Formula  Space group  Case  Theory  Remark  Result  experimental value
tetragonal GeSiO₄  #119  -  DFT (LDA)  -  formation energy -2.49 eV per atom  -
TiNiSi4  F222  -  DFT-PBEsol  -  volume 13.0 Å³ per atom  -
HfS₂  -  atomically thin sheet  DFT (LDA)  -  ionization potential 6.40 eV  -
monoclinic MoVSn₂Se₈  #10  under an applied pressure of 2 GPa  rev-vdW-DF2  -  longest distance from V to its first shell of neighbours 2.510 Å; change in volume -4.286 %  -
monoclinic Y₂ScInN₄  #8  -  DFT-r2SCAN  -  theoretical smallest direct gap 1.754 eV  -
zinc-blende AlSb  -  -  revPBE+D3(BJ)  doubtful  mean electron effective mass 0.17 electron masses  electron mass = 0.39 m_e (300 K)
orthorhombic CsPbBr₃  -  -  PET-OMAD-S (machine-learned potential)  -  volume 36.6 Å³ per atom  volume = 39.83 Å³/atom (diffraction)
rhombohedral Sn₄S₃Te  #166  -  DFT-r2SCAN  -  density 5.513 g/cm³; mean distance to the nearest neighbour 2.948 Å; lattice constant a 4.215 Å; lattice constant c 41.02 Å; mean distance from the Sn site to its 6 nearest neighbours 2.977 Å  -
MgCdZn8O10  P3m1  +2% uniaxial strain along [1-100]  DFT-PBEsol  -  lattice constant a 3.308 Å; lattice constant c 26.37 Å; density 5.529 g/cm³; mean distance to the nearest neighbour 1.985 Å; shortest distance from O to its first shell of neighbours 1.953 Å; longest distance from O to its first shell of neighbours 2.218 Å  -
antifluorite K₂ReCl₆  -  -  DFT-PBEsol  -  lattice constant a 9.774 Å; density 3.394 g/cm³; mean distance to the nearest neighbour 2.595 Å  a = 9.861 Å (K2PtCl6 type), density = 3.34 g/cm³
trigonal Sc₂InGaO₆  #164  under uniaxial strain of +1.5% in the [0001] direction  DFT-PBE  -  energy relative to the unstrained cell 1.778 meV/atom; uniaxial stress, positive in tension 3.242 GPa  -
cubic Cs₂SnBr₆  #225  -  HSEsol  -  theoretical smallest direct gap 2.441 eV  -
trigonal WTaAl₂  #156  -  PET-MAD-S 1.6 (machine-learned potential)  -  formation energy 0.07 eV per atom  -
rhombohedral BiScO₃  #161  -  DFT-PBE  -  formation energy -2.34 eV per atom  -
zinc-blende GaN  -  +1% biaxial strain parallel to (110)  rev-vdW-DF2  -  volume 12.0 Å³ per atom  unstrained GaN (P63mc): volume = 11.52 Å³/atom (diffraction)
rhombohedral CdSiO₃  #155  -  DFT-PBEsol  -  density 6.117 g/cm³; mean distance to the nearest neighbour 1.895 Å; lattice constant a 5.239 Å; lattice constant c 12.91 Å; mean distance from the Si site to its 6 nearest neighbours 1.839 Å  CdSiO3 (P21/c): density = 4.928 g/cm³